DFT (PBEsol) run on C1 Hf2 O1 (R3m) finished: lowest q = 0 optical phonon frequency ν_opt (minus sign if imaginary) = 75.06 cm-1
WC run on D022 titanium trialuminide, at 6 GPa finished: mean density of states in a window of roughly ±0.2 eV centred on EF = 0.414 states/eV per atom, Fermi velocity averaged over the Fermi surface = 4.730 10⁵ m/s
PET-OMAD-S (machine-learned potential) run on In3GaP4 (P-43m) finished: atomic volume = 24.0 Å³ per atom
DFT (PBEsol) run on Hf1 N4 Zr3 (P-6m2) finished: intrinsic resistivity at 300 K = 14.4 μΩ cm
DFT (r2SCAN) run on B2 Hf1 Ti1 (P4/mmm), on the lattice of HfTiC2 finished: basal-plane resistivity scaling figure of merit (ρ0λ) = 6.240 10⁻¹⁶ Ω m², ρλ figure of merit for c-axis transport = 6.095 10⁻¹⁶ Ω m²
DFT (PBEsol) run on C2 Mo1 Ta2 V1 (P3m1) finished: lattice parameter a = 3.036 Å, unit-cell parameter c = 9.430 Å, crystal density = 11.75 g cm⁻³, mean nearest-neighbour distance = 2.110 Å
DFT (LDA) run on hafnium trialuminide (HfAl3) (I4/mmm), on the lattice of TiAl3 finished: mean density of states in a window of roughly ±0.2 eV centred on EF = 0.301 states/eV per atom, Fermi velocity averaged over the Fermi surface = 6.475 10⁵ m/s
DFT (LDA) run on Hf3SiN4 (Pm-3m) (remark: doubtful: it includes the strain energy of another functional's geometry) finished: enthalpy of formation = -1.52 eV per atom
rigid-ion Morse (force field) run on MgZnO2 (P3m1), +4.5% uniaxial strain along [0001] finished: strain-induced change in total energy = 6.699 meV per atom, longitudinal stress in uniaxial tension (+) or compression (−) = 4.583 GPa
DFT (PBEsol) run on rock-salt TiN (Fm-3m) finished: mean density of states in a window of roughly ±0.4 eV centred on EF = 0.401 states/eV per atom, isotropically averaged Drude plasma energy = 7.927 eV, bulk resistivity × MFP, directional mean = 5.931 10⁻¹⁶ Ω m²; vs experimental value: plasma energy = 7 eV
DFT (PBEsol) run on Al2 Ga1 N3 (P3m1), -1% biaxial strain in the (0001) plane finished: arithmetic mean of the Voigt and Reuss shear moduli = 114.0 GPa, modulus of elasticity (Hill average) = 289.8 GPa, C11 = 407.1 GPa, C12 = 136.3 GPa, C13 = 92.44 GPa
DFT (PBEsol) run on B1 Ga1 P2 (P3m1), +1% biaxial strain in the (0001) plane finished: transverse sound velocity vt of the polycrystalline aggregate = 4.602 km/s, elastic Debye temperature θD = 602.4 K
DFT (PBEsol) run on B2 cobalt aluminide (Pm-3m), at 6 GPa finished: mean density of states in a window of roughly ±0.2 eV centred on EF = 0.377 states/eV per atom, Fermi velocity averaged over the Fermi surface = 3.032 10⁵ m/s, arithmetic mean of the Voigt and Reuss shear moduli = 130.6 GPa, modulus of elasticity (Hill average) = 326.9 GPa, C11 = 338.9 GPa, C12 = 160.2 GPa; vs experimental value: CoAl (Pm-3m) at ambient pressure: Young's modulus = 300 GPa
DFT (PBE) run on AlB2-type titanium diboride (P6/mmm) finished: mean density of states in a window of roughly ±0.4 eV centred on EF = 0.129 states/eV per atom, arithmetic mean of the Voigt and Reuss shear moduli = 256.4 GPa, modulus of elasticity (Hill average) = 575.9 GPa, C11 = 652.6 GPa, C12 = 68.82 GPa, C13 = 104.9 GPa; vs experimental value: shear modulus = 230 GPa (300 K), Young's modulus = 540 GPa (ceramic, density 4.5 g/cm3), C11 = 690 GPa (single crystal), C12 = 48.98 GPa (single crystal, 300 K), C13 = 93 GPa (single crystal, dynamic resonance)
DFT (PBEsol) run on Ba2CuO2Br (R-3m) finished: atomic volume = 25.3 Å³ per atom; vs experimental value: volume = 25.94 Å³/atom (diffraction)
PET-OMAD-S (machine-learned potential) run on KTO (KTaO3) (Pm-3m) finished: atomic volume = 12.7 Å³ per atom; vs experimental value: volume = 12.69 Å³/atom (298 K, diffraction)
WC run on Pt1 Zn1 (Pm-3m) finished: mean density of states in a window of roughly ±0.2 eV centred on EF = 0.474 states/eV per atom
DFT (PBEsol) run on C4 Ta1 Zr3 (Pm-3m) (remark: doubtful) finished: ΔE_mix vs. Fm-3m ZrC and Fm-3m TaC = -15.08 meV per atom
DFT (LDA) run on Heusler HfCu2Al (Fm-3m) finished: bulk modulus B = 162 GPa
DFT (PBE) run on Ga1 N2 Sc1 (P3m1), on the lattice of ScInN2 finished: bulk modulus B = 82 GPa
DFT (r2SCAN) run on L11 PtCu, +2% biaxial strain in the (0001) plane (remark: doubtful) finished: mean density of states in a window of roughly ±0.2 eV centred on EF = 0.429 states/eV per atom, strain-induced change in total energy = 11.75 meV per atom
DFT (r2SCAN) run on layered LiRhO2 finished: atomic volume = 9.4 Å³ per atom
PET-OMAD-S (machine-learned potential) run on tetragonal silver indium sulfide finished: lowest q = 0 optical phonon frequency ν_opt (minus sign if imaginary) = 34.48 cm-1
PBE+D3(BJ) run on L12 NaPb3 finished: mean density of states in a window of roughly ±0.2 eV centred on EF = 0.503 states/eV per atom
DFT (PBEsol) run on rock-salt HfN (Fm-3m), +1% biaxial strain in the (001) plane finished: intrinsic resistivity at 300 K = 12.1 μΩ cm; vs experimental value: unstrained HfN (cubic, Fm-3m): resistivity = 33 μΩ cm (298 K)
DFT (PBEsol) run on zincblende SiGe, +1% biaxial strain in the (001) plane finished: crystal density = 3.891 g cm⁻³, mean nearest-neighbour distance = 2.408 Å, distance from germanium to the closest atom in its first coordination shell = 2.408 Å, distance from Ge to its farthest first-shell neighbor = 2.408 Å, relative change in the (001) interplanar spacing = -0.761 %
DFT (PBEsol) run on beta-cristobalite silica (I-42d) finished: lattice parameter a = 5.002 Å, unit-cell parameter c = 7.353 Å, crystal density = 2.169 g cm⁻³, mean nearest-neighbour distance = 1.621 Å, distance from oxygen to the closest atom in its first coordination shell = 1.621 Å, distance from O to its farthest first-shell neighbor = 1.621 Å; vs experimental value: a = 5.07, c = 7.17 Å (β-cristobalite); SiO2 (hexagonal quartz-like): density = 2.65 g/cm³
DFT (PBE) run on zinc oxide (ZnO) (F-43m), at 12 GPa finished: directionally averaged hole effective mass (harmonic mean) = 0.422 m0; vs experimental value: ZnO (wurtzite, P63mc) at ambient pressure: hole mass = 0.59 m_e
DFT (r2SCAN) run on Ca1 N2 Sr2 (I4/mmm) finished: atomic volume = 22.4 Å³ per atom
PBE0 run on zincblende cadmium sulphide, -1% biaxial strain in the (111) plane finished: calculated VBM–CBM gap = 2.85 eV; vs experimental value: unstrained CdS (sphalerite, F-43m): band gap = 2.42 eV (298 K)
revPBE run on zinc telluride (ZnTe) (F-43m), +1.6% biaxial strain in the (001) plane (remark: without LO-TO splitting) finished: highest optical phonon frequency at Γ = 157 cm-1; vs experimental value: unstrained ZnTe (zinc blende, F-43m): highest zone-centre phonon = 177 cm⁻¹ (single crystal, 300 K, off-resonance Raman)
DFT (PBE) run on Co6 Mo1 Ti1 (P-6m2) finished: mean density of states in a window of roughly ±0.2 eV centred on EF = 0.944 states/eV per atom